Calculated properties

## LiRaPt2Al2 in P63/mmc, (0001) surface, another cut
r2SCAN+rVV10 results
E_surf: 1.03 J/m^2

## KAs4O6Cl in P6/mmm
r2SCAN+rVV10 results
density: 3.76 g/cm3
energy relative to competing phases: -12 meV atom⁻¹
cohesive energy per atom: 4.11 eV atom⁻¹

## B2 TiCo in Pm-3m
r2SCAN results
formation energy: -0.41 eV atom⁻¹
lab value: formation enthalpy -82.6 kJ/mol (298 K, direct synthesis calorimetry)

## YBi2O4Br in #123
r2SCAN results
magnetic moment: 0.00 Bohr magnetons per atom

## (001) Hf4Ge5Te3 surface in #12
r2SCAN results
remark: on (001), nearest to Ge
r2SCAN H2(g) dissociative chemisorption barrier: 1.06 eV
r2SCAN transition-state energy for H2 dissociation: 1.06 eV
dissociative chemisorption energy of H2 with fragments on neighbouring sites at the r²SCAN level: 0.34 eV

## KLaBe4N4 in #140
r2SCAN results
density: 3.56 g/cm3
energy relative to competing phases: -40 meV atom⁻¹
cohesive energy per atom: 5.08 eV atom⁻¹

## LiSn2N3 in #36
HSE06 results
computed VBM–CBM gap: 1.99 eV

## Ru4SiP in Pmc21, (100) surface
RPBE results
energy of nitrogen adsorption with the revised Perdew–Burke–Ernzerhof (RPBE) functional: -0.51 eV
energy of oxygen adsorption with the revised Perdew–Burke–Ernzerhof (RPBE) functional: -0.03 eV
DFT-RPBE ΔΔE_ads(N − O): -0.48 eV

## NaBaPt in #194
PBE results
density: 6.75 g/cm3
energy relative to competing phases: 174 meV atom⁻¹
cohesive energy per atom: 3.19 eV atom⁻¹
electronic density of states at the Fermi level N(EF): 0.77 per eV per atom

## NaLiMg2Cl6 in C2/m
r2SCAN+rVV10 results
volume: 21.8 Å³/atom

## Rb2CuRhCl6 in #164
HSE06 results
computed minimum vertical gap between the valence and conduction bands: 1.81 eV

## Ga4As in P-3m1
r2SCAN results
volume: 22.2 Å³/atom

## dilithium tetrachlorozincate (Li2ZnCl4) in #227
r2SCAN results
volume: 19.6 Å³/atom
lab value: volume 19.77 Å³/atom (diffraction)

## Sr2TeF2 in #139
r2SCAN+rVV10 results
formation energy: -3.38 eV atom⁻¹

## 4H-SiC cell with 2 extra Cl, 1 extra H and net charge +2 (structure no. 772545)
r2SCAN results
E_rel (start = 0): -2.18 eV

## PH3/Ge(100) (Ge–Ge dimer site, strain ε = +2%)
PySCF (PBE-D3) results
Eb (intact molecule): 0.796 eV
ΔE‡ for H migration: 0.426 eV
dissociated-state binding energy Eb: 1.88 eV
energy gain from molecular to dissociative adsorption: 1.09 eV

## Ta7Mo2Pb in #129
r2SCAN+rVV10 results
volume: 18.5 Å³/atom

## EuCd2As2 in #164
PBEsol with Hubbard-I f levels results
computed band gap in the Hubbard-I approximation (zero or set by a 4f level): 0.0 eV

## KLaBe3O5 in #150
r2SCAN+rVV10 results
magnetic moment: 0.00 Bohr magnetons per atom

## Cu: the Cu(111) surface with 1 F and 2 S added, structure d7359c
Our DFT code (PBEsol) results
E_rel (start = 0): -0.90 eV

## Cd primary knock-on atom in GaSb strained by −2%
PBEsol Born-Oppenheimer dynamics with relativistic knock-on kinematics results
critical electron energy for knock-on displacement: 228 keV

## phosphorus-doped MoS2 with a dopant concentration of 10^18 cm⁻³, grown at 635 °C and anion share 0.65
HSE06 defect energies in mass action results
log10 hole carrier concentration (cm-3): 16.81
log₁₀(solubility/cm⁻³): 17.07
supersaturation (μ − μ_sat): 0.299 eV

## Si with 10% Ge, doped with 10^15.5 cm⁻³ Ga and 10^16 cm⁻³ Sb, grown at 900 °C with 10^−1 bar of hydrogen, annealed at 300 °C
VASP (PBEsol with hybrid band edges) results
remark: in holes, at the solubility limit
common logarithm of the doping limit per cubic centimetre: 19.64

## EuIr2As2 in #129
r2SCAN results
magnetic moment: 0.00 Bohr magnetons per atom